EAM (force field) predicts that Cu2TaTi (Fm-3m, #225) has an atomic volume of 14.5 A^3/atom. DFT (PBEsol) gives wurtzite ZnS (P63mc) (-1% uniaxial strain along [0001]) a mean transverse strain ε_trans of 0.257 %. DFT (PBEsol) gives Ag2AlInTe4 (I-4, #82) an electron effective mass of 0.06 m₀. DFT (PBEsol) gives rock-salt titanium nitride (-1% uniaxial strain along [111]) an atomic volume of 9.2 A^3/atom. Experiment gives unstrained TiN (Fm-3m) a volume of 9.51 Å³/atom (diffraction). rev-vdW-DF2 gives B2 ScPt (Pm-3m) a near-Fermi-level density of states (DOS, window half-width ≈ 0.2 eV) of 0.598 states/eV per atom and an avg. Fermi velocity v_F of 7.480 10⁵ m/s. DFT (PBEsol) predicts that Na2Te (Fm-3m) (at 3 GPa) (remark: without LO-TO splitting) has a top zone-centre optical mode of 185 1/cm. r2SCAN meta-GGA gives clausthalite (lead selenide) (at 2 GPa) an atomic volume of 28.5 A^3/atom. Experiment gives PbSe (Fm-3m) at ambient pressure a volume of 28.45 Å³/atom (120 K, diffraction). DFT (PBEsol) gives Heusler ScPd2Al (Fm-3m) (on the lattice of ScPd2Ga) a computed E_gap of 0.00 eV. r2SCAN meta-GGA predicts that Mg2Si2Sr (P-3m1, #164) has a near-Fermi-level density of states (DOS, window half-width ≈ 0.2 eV) of 0.907 states/eV per atom, an elastic stiffness constant C11 of 51.29 GPa, an elastic stiffness constant C12 of 43.44 GPa, an elastic stiffness constant C13 of 34.48 GPa, an elastic stiffness constant C33 of 57.47 GPa and an elastic stiffness constant C44 of 23.01 GPa. Stillinger-Weber (force field) gives zinc-blende ZnSe (F-43m) (+1% biaxial strain in the (111) plane) an energy relative to the unstrained structure of 1.605 meV per atom and an average in-plane stress (tensile positive) of 1.144 GPa. DFT (PBE) predicts that CSi2Sn (Fmm2, #42) (-1% uniaxial strain along [001]) has an energy relative to the unstrained structure of 0.855 meV per atom and a σ (uniaxial, tension positive) of -1.413 GPa. PET-MAD-S 1.6 (machine-learned potential) gives c-boron arsenide an atomic volume of 13.7 A^3/atom. Measurements on it find a volume of 13.63 Å³/atom (diffraction). DFT (PBEsol) predicts that AlCuTi (I4mm, #107) has a ρ of 5.442 g/cm3, a mean nearest-neighbour distance of 2.586 Å, an a-axis lattice constant of 2.830 Å, a unit-cell edge length c of 10.55 Å and a mean bond length between the Ti site and its 14 nearest neighbours of 2.857 Å. DFT-LDA predicts that AgBr4K3 (Pm-3m, #221) has an electron effective mass of 0.27 m₀. DFT-LDA predicts that stishovite (silica) (P42/mnm, #136) has a computed min. direct gap of 5.675 eV. As measured, it has an optical gap of 8.75 eV (single crystal, 290 K, optical absorption threshold). PBEsol on HSE06 bands with spin–orbit coupling gives argutite (germanium dioxide) (started as rutile) a directionally averaged electron mobility at 300 K of 395.7 cm²/(V s), an in-plane (basal) electron mobility at 300 K of 346.7 cm²/(V s) and a 300 K electron mobility along the crystallographic c-axis of 493.7 cm²/(V s). PET-OMat-S (machine-learned potential) predicts that L12 Pt3Zn (Pm-3m, #221) has an atomic volume of 15.1 A^3/atom. As measured, it has a volume of 14.75 Å³/atom (diffraction). DFT (PBEsol) gives hexagonal diamond silicon (P63/mmc, #194) (at 2 GPa) (remark: doubtful: the gap is so narrow that the bands may be inverted) an electron effective mass of 0.26 m₀. In experiments on Si (phase not stated) at ambient pressure, the electron mass is 0.19 m_e (smallest effective mass). DFT (PBEsol) predicts that Al2AsInP2 (I-4m2, #119) (+1.5% biaxial strain in the (001) plane) has an a-axis lattice constant of 4.070 Å, a unit-cell edge length c of 16.75 Å, a ρ of 3.659 g/cm3, a mean nearest-neighbour distance of 2.435 Å, a shortest P nearest-neighbour distance of 2.400 Å and a longest P–X distance (X = first-shell neighbor) of 2.539 Å. DFT-LDA predicts that N2VW (P-6m2, #187) has an enthalpy of formation of -1.17 eV per atom. DFT (PBEsol) gives Au2Na (Fd-3m, #227) an atomic volume of 19.8 A^3/atom. As measured, it has a volume of 20.16 Å³/atom (diffraction). RPBE predicts that B2 RuTi has a near-Fermi-level density of states (DOS, window half-width ≈ 0.2 eV) of 0.256 states/eV per atom, an avg. Fermi velocity v_F of 6.906 10⁵ m/s, a free-carrier plasma energy averaged over all directions of 4.562 eV and a directionally averaged resistivity–mean free path product of 16.28 10⁻¹⁶ Ω m². GFN1-xTB (tight binding) gives InAl2PAs2 (I-4m2) a minimum optical phonon frequency ω_min at the Γ point (imaginary modes negative) of 25.58 1/cm. rev-vdW-DF2 gives BN (P-6m2) (-1% biaxial strain in the (0001) plane) (remark: doubtful) a unit-cell edge length c of 6.520 Å. When unstrained BN (α-BN, graphite type, P-6m2) is measured, a = 2.504, c = 6.674 Å.